Formula, Space group, System, Theory, Remark, Volume per atom [Å³/atom], lab value
MnGaSe2Br, "P2/m, #10", -, MS2, not the ground state, 24.8, -
w-BN, P63mc, -, revPBE, -, 6.0, BN (F-43m): volume = 5.91 Å³/atom (diffraction)
Nb6AlSb, "Pm-3, #200", -, PET-OMAD-S (machine-learned potential), -, 17.6, -
MnFe3, P-6m2, -, LDA, -, 9.7, -
Y2Ti2O3S3, "P-4m2, #115", -, PBEsol, -, 16.6, -
ruthenium tetraboride, "Pnnm, #58", +1.2% uniaxial strain along [100], PBE, -, 8.3, -
LuLaRu6Si4, "P6/mmm, #191", -2% biaxial strain in the (0001) plane, PBEsol, -, 15.6, -
NaMgP, "P6_3mc, #186", +1.5% biaxial strain in the (0001) plane, PBEsol, -, 25.2, -
zinc-blende gallium phosphide, -, -, PW91, -, 21.2, volume = 20.24 Å³/atom (diffraction)
BiCo6InN2, "P4/mmm, #123", -, PBEsol, -, 11.4, -
Mg3ZnSi2O8, "R-3m, #166", +1.6% biaxial strain in the (0001) plane, PBE, -, 10.0, -
Mg3Sn2O5, Immm, -, MACE-MPA-0 (machine-learned potential), -, 13.7, -
Mg2GeSiN4, "I-4, #82", at 10 GPa, PBEsol, -, 10.6, -
Hf2TiVO8, "Cm, #8", -, SevenNet-0 (machine-learned potential), -, 13.4, -
FeNiB2, "I-4m2, #119", +1.2% biaxial strain in the (100) plane, PBE, -, 8.1, -
CoNi3Si8, "C2/m, #12", -0.5% uniaxial strain along [010], PBEsol, -, 12.8, -